Calculated properties

Calculations on Ti2Nb2IrCu (space group P4/mmm) (on the lattice of Zr2Ti2IrCu) with PBEsol yield an average DOS within approximately ±0.2 eV of the Fermi level of 1.126 states/eV per atom.

Calculations on Ag2 S1 Se5 Ta2 (space group Cm) with PBEsol yield an average DOS within approximately ±0.2 eV of the Fermi level of 0.085 states/eV per atom.

With rev-vdW-DF2, we obtain for Ga4 S4 Se1 Te1 (space group C2/m) an average DOS within approximately ±0.2 eV of the Fermi level of 0.426 states/eV per atom.

With SOGGA11, we obtain for CrRhAs (space group P-62m) (spins up-up-down) an average DOS within approximately ±0.2 eV of the Fermi level of 0.658 states/eV per atom, a spin polarization near the Fermi level of -6.13 %, a largest single-site spin moment (m_max) of 3.285 μB and a relative energy (ferromagnetic start = 0) of -26.47 meV per Cr atom. Measurements on CrRhAs (P-62m) find an ordered moment of 2.21 μB (for Cr, 3.5 K, neutron powder diffraction).

With r2SCAN, we obtain for Ir3 Si1 (space group I4/mcm) ((001)-plane biaxial strain: +3%) an average DOS within approximately ±0.2 eV of the Fermi level of 0.708 states/eV per atom, an E_strain of 33.89 meV per atom and an average in-plane normal stress (+ tensile, − compressive) of 11.85 GPa.

With AM05, we obtain for Ce1 In1 Li2 (space group Fm3̄m) an average DOS within approximately ±0.2 eV of the Fermi level of 2.775 states/eV per atom, a ⟨vF⟩ of 0.501 10⁵ m/s, a spin polarization near the Fermi level of 88.67 % and a largest single-site spin moment (m_max) of 0.842 μB.

Calculations on Hf2 S1 Se5 W1 (space group Cm) with rev-vdW-DF2 yield an average DOS within approximately ±0.2 eV of the Fermi level of 0.474 states/eV per atom.

Calculations on Cu2 Pt3 (space group R3̄m) with r2SCAN+SOC yield an average DOS within approximately ±0.2 eV of the Fermi level of 0.729 states/eV per atom.